DFT results

Q: What does rev-vdW-DF2 give for MgSc2S4 (space group R-3m)?
A: The volume is 23.4 Å³/atom.
When MgSc2S4 (Fd-3m) is measured, the volume is 21.43 Å³/atom (diffraction).

Task: estimate the SCAN result for AgCu3 (space group C2/m) (-1.2% biaxial strain in the (001) plane).
Answer: density of states within about 0.2 eV of the Fermi level 0.270 states/eV per atom and mean Fermi velocity 10.91 10⁵ m/s

Task: estimate the MS2 result for Zr2GeSiO8 (space group I-4) (remark: doubtful: it includes the strain energy of another functional's geometry).
Answer: formation energy -3.03 eV/atom

Task: estimate the HSE06 result for L10 FePt (space group P4/mmm).
Answer: density of states within about 0.2 eV of the Fermi level 0.355 states/eV per atom, spin polarisation near the Fermi level -43.32 % and largest spin moment on one atom 3.374 μB
In experiments on it, the ordered moment is 2.8 μB (for Fe, by neutron diffraction, on a bulk sample).